First-principles data

Experimentally, YAsO4 (I41/amd) has a volume of 12.40 Å³/atom (diffraction). We ran PET-MAD-S 1.6 (machine-learned potential) on scheelite-type yttrium arsenate and found that its V/N is 11.7 A^3/atom.
When the (112̄0) ScAuGe surface [#186] (8.7-Å-thick slab) is calculated with PBE, the E_vac − E_VBM is 4.13 eV.
We ran PBE+D3 on a two-dimensional structure of ordered In₀.₅Ga₀.₅Se [#156] (2-layer-thick film) (remark: doubtful) and found that its electron affinity χ is 4.92 eV.
We ran MS2 on the (001) C54-titanium disilicide surface (4.3-Å-thick slab) (remark: doubtful: it includes the strain energy of another functional's geometry) and found that its surface energy γ is 2.02 J/m².
In the lab, bulk Si3N4 (cubic spinel, Fd-3m) shows a band gap of 4.8 eV (powder, soft X-ray absorption and emission spectroscopy). We ran HSE06@PBE on the (0001) β-silicon nitride surface [#176] (7.3-Å-thick slab) and found that its calculated smallest direct gap is 3.342 eV.
We ran PBEsol on Y₃Al₂InN₆ [#156] and found that its formation energy per atom is -1.12 eV per atom.
When TiTaRu₄Al₂ [#123] is calculated with SCAN, the calculated E_g is 0.00 eV.
We ran r2SCAN on a neutral C vacancy (next to 2 Hf and 4 Ti) in Hf3Ti3C2N4 [Cm] (36-atom cell, from the pure elements) and found that its defect formation enthalpy ΔH_f is 2.04 eV.
When a (111) slab of Cs₂TeCl₆ (cesium tellurium chloride) [#225] (17.4-Å-thick slab) is calculated with HSE06@PBE, the E_vac − E_VBM is 6.43 eV.
We ran r2SCAN+D3(BJ) on the point defect Ga(Cd) in Cd₂ZnCl₆ [#164] (25% Ga-doped) and found that its unit-cell parameter a is 3.710 angstrom, its c lattice constant is 17.52 angstrom, its mean distance between the dopant and its 6 nearest neighbours is 2.590 angstrom and its volumetric strain based on volume per atom is -0.715 %.
When Mg₃ZnSO₃ [#38] is calculated with HSE06@PBE, the calculated E_g is 2.41 eV.
We ran rSCAN on Cr₃Ga [#223] and found that its density of electronic states g(E) within roughly 0.4 eV on either side of the Fermi level is 0.638 states/eV per atom.